DFT results

1. Al2In2N2PAs (Pmm2, No. 25): HSE06 N(E) within ~0.4 eV of EF 0.084 states/eV per atom, highest phonon frequency at q = 0 for the cell used in the calculation 570.9 cm^-1, ΔH_mix relative to In4N2PAs (Pmm2) and Al4N2PAs (Pmm2) 17.70 meV atom⁻¹
2. Ca3MgCu2 (P4/mmm): AM05 N(E) within ~0.4 eV of EF 0.734 states/eV per atom
3. Ta5Nb3AlGaGe2 (P1, No. 1): PBEsol N(E) within ~0.4 eV of EF 0.639 states/eV per atom, polycrystalline shear modulus in the Voigt-Reuss-Hill approximation 115.2 GPa, VRH Young's modulus 289.7 GPa, highest phonon frequency at q = 0 for the cell used in the calculation 414.8 cm^-1, ΔH_mix relative to Ta8AlGaGe2 (P422) and Nb8AlGaGe2 (P422) -1.617 meV atom⁻¹, isotropic Poisson ratio (VRH) 0.257
4. La2NdYPd4 intermetallic (Cm, No. 8): HSE06 N(E) within ~0.4 eV of EF 0.559 states/eV per atom, spin polarization near the Fermi level 3.09 %, highest spin moment of any atom 2.902 μ_B
5. Ba2MgInAu4Zn4 (C2/m): r2SCAN N(E) within ~0.4 eV of EF 0.419 states/eV per atom, highest phonon frequency at q = 0 for the cell used in the calculation 215.8 cm^-1, ΔH_mix relative to BaMgAu2Zn2 (P-3m1) and BaInAu2Zn2 (P-3m1) -0.686 meV atom⁻¹
6. Zr3V3C2N4 (P3m1): N12 N(E) within ~0.4 eV of EF 0.538 states/eV per atom
7. Ni2PtAg3Bi6 intermetallic (R-3, No. 148), +1% (0001) biaxial strain: OFR2 N(E) within ~0.4 eV of EF 0.415 states/eV per atom
8. CaZn intermetallic (Pm-3m, No. 221): LDA N(E) within ~0.4 eV of EF 0.672 states/eV per atom
9. La6CuAuGa4 (I4/mmm): PBEsol N(E) within ~0.4 eV of EF 0.836 states/eV per atom, polycrystalline shear modulus in the Voigt-Reuss-Hill approximation 16.82 GPa, VRH Young's modulus 46.13 GPa, highest phonon frequency at q = 0 for the cell used in the calculation 158.9 cm^-1, ΔH_mix relative to La3AuGa2 (P4/mmm) and La3CuGa2 (P4/mmm) 4.924 meV atom⁻¹, isotropic Poisson ratio (VRH) 0.371
10. V2Pt3Pd intermetallic (Pmm2, No. 25): HSE06 N(E) within ~0.4 eV of EF 0.519 states/eV per atom
11. TaNb2Mo2Rh intermetallic (I4mm, No. 107), at a pressure of 12 GPa: LDA N(E) within ~0.4 eV of EF 0.674 states/eV per atom
12. Rh2PdAuNi4Ge4 (I4mm, No. 107), -0.8% (001) biaxial strain: r2SCAN+SOC N(E) within ~0.4 eV of EF 0.290 states/eV per atom, elastic strain energy 1.430 meV atom⁻¹, average of the two in-plane principal stresses (tension taken as positive) -2.134 GPa
13. Co2B (I4/mcm): HSEsol N(E) within ~0.4 eV of EF 0.217 states/eV per atom, spin polarization near the Fermi level -27.79 %, highest spin moment of any atom 1.627 μ_B; vs experiment: ordered moment = 0.76 μB (tetragonal I4/mcm, for Co, magnetization)
14. AlNb2W3 intermetallic (P2/m, No. 10): LDA N(E) within ~0.4 eV of EF 0.715 states/eV per atom
15. BaSrAg4Ge2Si2 (Amm2, No. 38): LDA N(E) within ~0.4 eV of EF 0.353 states/eV per atom
16. YZnIn2 intermetallic (C2/m, No. 12): r2SCAN+D3(BJ)-ATM N(E) within ~0.4 eV of EF 0.320 states/eV per atom
17. LaYCu2In6 intermetallic (Amm2, No. 38): r2SCAN+SOC N(E) within ~0.4 eV of EF 0.284 states/eV per atom
18. AgAuCuSbSe4 (I-4, No. 82): PBEsol N(E) within ~0.4 eV of EF 0.464 states/eV per atom, polycrystalline shear modulus in the Voigt-Reuss-Hill approximation 12.16 GPa, VRH Young's modulus 34.27 GPa, highest phonon frequency at q = 0 for the cell used in the calculation 195.9 cm^-1, ΔH_mix relative to Ag2CuSbSe4 (I-42m) and Au2CuSbSe4 (I-42m) 1.551 meV atom⁻¹, isotropic Poisson ratio (VRH) 0.409
19. Ir2In2B (iridium indium boride) (C2/m, No. 12): HSE06 N(E) within ~0.4 eV of EF 0.272 states/eV per atom
20. Ag2Sb2O7 (C2/m, No. 12): r2SCAN N(E) within ~0.4 eV of EF 0.301 states/eV per atom
21. Y2Pd2CdHgGe4 (C222, No. 21): PBEsol N(E) within ~0.4 eV of EF 0.266 states/eV per atom, highest phonon frequency at q = 0 for the cell used in the calculation 284.1 cm^-1
22. Ti2NbW3N6 (titanium niobium tungsten nitride) (R3, No. 146): r2SCAN N(E) within ~0.4 eV of EF 0.326 states/eV per atom
23. Sc2Nb2SnGe (scandium niobium tin germanide) (Imma, No. 74): rev-vdW-DF2 N(E) within ~0.4 eV of EF 0.796 states/eV per atom
24. Hf3ZrRu4Sb4 (hafnium zirconium ruthenium antimonide) (P-43m, No. 215): r2SCAN N(E) within ~0.4 eV of EF 1.011 states/eV per atom, highest phonon frequency at q = 0 for the cell used in the calculation 203.9 cm^-1, ΔH_mix relative to HfRuSb (F-43m) and ZrRuSb (F-43m) -0.245 meV atom⁻¹
25. SrEuIr4Ge4 (Cmmm): HSE06 N(E) within ~0.4 eV of EF 0.231 states/eV per atom, spin polarization near the Fermi level 7.83 %, highest spin moment of any atom 6.942 μ_B
26. BaAu2ZnIn (F222): vdW-DF3-opt1 N(E) within ~0.4 eV of EF 0.523 states/eV per atom
27. SnPbGe3Si3 (Pm, No. 6): HSE12s+SOC N(E) within ~0.4 eV of EF 0.035 states/eV per atom, ΔH_mix relative to Sn2Ge3Si3 (Pm) and Pb2Ge3Si3 (Pm) -0.893 meV atom⁻¹
28. Y2Sc intermetallic (Cmcm, No. 63), lattice parameters set to La2Sc values: r2SCAN+SOC N(E) within ~0.4 eV of EF 1.796 states/eV per atom
29. HfTiW4 intermetallic (F-43m, No. 216): HSE12s N(E) within ~0.4 eV of EF 0.326 states/eV per atom, highest phonon frequency at q = 0 for the cell used in the calculation 280.8 cm^-1
30. Sc6AlGaSi4 (C2/m), +1.6% biaxial strain in the (001) plane: r2SCAN+SOC N(E) within ~0.4 eV of EF 0.521 states/eV per atom, elastic strain energy 7.241 meV atom⁻¹, average of the two in-plane principal stresses (tension taken as positive) 3.715 GPa
31. Hf3TaPd2Si4 (hafnium tantalum palladium silicide) (Cm, No. 8): r2SCAN N(E) within ~0.4 eV of EF 0.441 states/eV per atom, highest phonon frequency at q = 0 for the cell used in the calculation 486.2 cm^-1, ΔH_mix relative to Hf2PdSi2 (Immm) and Ta2PdSi2 (Immm) -3.344 meV atom⁻¹
32. Ge3In2S6 (R3m): LDA N(E) within ~0.4 eV of EF 0.167 states/eV per atom